Computed values

- CrB-type ScSi (Cmcm): r²SCAN V/N 18 Å³/atom
- SrNi4Ga (P-6m2): GGA-PBEsol V/N 14 Å³/atom
- SrBi2S4 (R-3m): r2SCAN+rVV10 V/N 27 Å³/atom
- α-GaGeTe: r2SCAN+rVV10 V/N 28 Å³/atom
- CsSeCN (Pnma): r2SCAN+rVV10 V/N 27 Å³/atom
- BaHf(AsO4)2 (C2/m): r²SCAN V/N 16 Å³/atom
- WOSCl (C2): r²SCAN V/N 20 Å³/atom
- HfBrCl4 (P-1): optB86b-vdW V/N 29 Å³/atom
- Ba3Nb2O7 (I4/mmm): GGA-PBEsol V/N 15 Å³/atom
- YHSe (P63/mmc): r²SCAN V/N 17 Å³/atom
- NaLi2AsS4 (Pna21): r²SCAN V/N 23 Å³/atom
- ordered Ta0.5Nb0.5C (P63/mmc): r²SCAN V/N 11 Å³/atom
- ScTa4C3 (R-3m): GGA-PBEsol V/N 13 Å³/atom
- ThAsSe (P4/nmm): r²SCAN V/N 24 Å³/atom
- Tl2Pd5Se6 (P-3m1): r²SCAN V/N 21 Å³/atom
- Cs2Sn2O3 (P21): r2SCAN+rVV10 V/N 25 Å³/atom [experiment: Cs2Sn2O3 (Pnma): volume 26.63 Å³/atom (diffraction)]
- ScHfTi2N4 (P4/mmm): r²SCAN V/N 11 Å³/atom
- ZnCN2 (R-3m): r²SCAN V/N 11 Å³/atom [experiment: ZnCN2 (I-42d): volume 13.16 Å³/atom (293 K, diffraction)]
- CoAl2 (Fm-3m): GGA-PBEsol V/N 15 Å³/atom
- BaPd2Tl2 (I4/mmm): r²SCAN V/N 26 Å³/atom
- InSb2Te (R-3m): GGA-PBE V/N 30 Å³/atom
- HgW2AsS3 (P-6m2): HSE V/N 28 Å³/atom
- LaInMo2O8 (P4/nnc): r²SCAN V/N 16 Å³/atom
- TlAgCdSe2 (R3m): r2SCAN+rVV10 V/N 27 Å³/atom
- Ra2ScAsO6 (Fm-3m): r²SCAN V/N 13 Å³/atom
- Sr2AlHO3 (I4mm): r²SCAN V/N 13 Å³/atom
- La2SiO4I2 (P21/c): r2SCAN+D4 V/N 23 Å³/atom
- Cu3Tl2In2Ga8 (I4/mmm): GGA-PBEsol V/N 19 Å³/atom
- YBiWO6 (C2): r²SCAN V/N 13 Å³/atom
- PdAgSb (F-43m): r2SCAN+rVV10 V/N 20 Å³/atom
- NiMoN2 (R3m): r²SCAN V/N 9 Å³/atom
- layered LiCoO2: r2SCAN+rVV10 V/N 8 Å³/atom [experiment: volume 8.04 Å³/atom (298 K, diffraction)]